crystal  symmetry  case  theory  remark  ω_max(Γ) [cm^-1]  lab value
Al5 Ni1  P4/mmm  -  EAM (force field)  without LO-TO splitting  292  -
tetragonal potassium acid fluoride  -  8 GPa  PET-OMAD-S (machine-learned potential)  without LO-TO splitting  1781  KHF2 (I4/mcm) at ambient pressure: highest zone-centre phonon 1450 cm⁻¹ (infrared absorption between 90 and 293 K)
ReC2  P63/mmc  -  PET-OMAD-S (machine-learned potential)  without LO-TO splitting  690  -
Ag1 Zr2  I4/mmm  biaxially strained by +0.75% in the (001) plane  EAM (force field)  doubtful: it relaxed to a cell whose proportions differ from the given one's by over 8%; without LO-TO splitting  178  -